First-principles data

formula  space group  system  method  remark  result  experimental value
SnTi₂Mg  P4/mmm, no. 123  -  PBEsol  -  lowest optical phonon at the zone centre (negative if imaginary) 169.3 cm⁻¹; resistivity from phonons at 300 K (in the basal plane) 21.30 μΩ cm; resistivity from phonons at 300 K (along c) 45.20 μΩ cm; electron-phonon coupling constant λ 0.371; electrons' mean free path at 300 K 4.558 nm  -
Be₂PbSnSeTe₃  Pm, no. 6  -  BEEF-vdW  -  energy of formation -0.27 eV per atom  -
trinickel disulfide  R32, no. 155  -  PBEsol  -  volume 12.8 Å³ per atom  volume 13.60 Å³/atom (diffraction)
YCN₂F  Cmcm, no. 63  -  LDA  -  energy of formation -1.92 eV per atom  -
Fe₃N₂  I4/mmm, no. 139  +0.75% [100] uniaxial strain  PBEsol+SOC  not the ground state  net moment 0.00 μB per atom  -
GaPdCaSr  Amm2, no. 38  -  r2SCAN  -  resistivity at 300 K 24.2 μΩ cm  -
Sn₂S₃Te  P3̄m1, no. 164  biaxially strained by +1% in the (0001) plane  BEEF-vdW  -  energy relative to the unstrained cell 1.808 meV/atom; mean in-plane stress, positive in tension 1.024 GPa  -
InGa5Se5S  Cm  -  rVV10  -  lowest optical phonon at the zone centre (negative if imaginary) 50.39 cm⁻¹  -
Hg₅S₂Te₃  Imm2, no. 44  -  Stillinger-Weber (force field)  without LO-TO splitting  top optical phonon 334 cm⁻¹  -
AlZnY₂  Immm, no. 71  -  HSE06  -  volume 23.3 Å³ per atom  -
ZrMnCu₂Se₄  Fmm2, no. 42  -  PBEsol+U  -  computed band gap 1.35 eV  -
GeBi₄Te₇  P3̄m1, no. 164  -2.4% [112̄0] uniaxial strain  LDA  -  lowest optical phonon at the zone centre (negative if imaginary) 18.62 cm⁻¹  -
Sn2GeSi5  Cmm2  -  rev-vdW-DF2  -  volume 24.0 Å³ per atom  -
ScBa₂SbO₆  Fm3̄m, no. 225  biaxially strained by +1.5% in the (001) plane  r2SCAN  without LO-TO splitting  top optical phonon 731 cm⁻¹  -
PbAg₂GeCl₆  R3, no. 146  -  r2SCAN  doubtful: two programs disagree under PBEsol  hole mass (harmonic mean over directions) 2.100 m_e  -
Al₂ScN₃  Imm2, no. 44  -  PET-OMAD-S (machine-learned potential)  -  volume 11.6 Å³ per atom  -